First-principles data

Formula  Space group  Case  lab value  Method  Remark  Atomic volume [Å³/atom]
wurtzite GaP  -  under biaxial strain of -1.5% in the (11-20) plane  unstrained GaP (F-43m): volume = 20.24 Å³/atom (diffraction)  DFT (PBEsol)  -  19.6
Ga2Al2AsSb3  P3m1  -  -  PET-MAD-S 1.6 (machine-learned potential)  -  27.7
Al₆ZnMg₂  C2/m  -  -  optPBE-vdW  -  18.9
N₂S₃O₂  C2/c  P = 2 GPa  -  PET-OMat-S+D3(BJ) (machine-learned potential)  -  14.7
Ba₄As₂HBr  R-3m  -  -  SevenNet-0 (machine-learned potential)  doubtful: it relaxed to a cell whose proportions differ from the given one's by over 8%  35.2
Al₂GeO₅  Cmcm  -  -  r2SCAN+D3(BJ)  -  9.8
PtLaAs  I4₁md  under biaxial strain of +3% in the (110) plane  -  r2SCAN meta-GGA  -  23.4
NiGa2S4  I-4  -  -  DFT (PBEsol)  -  19.6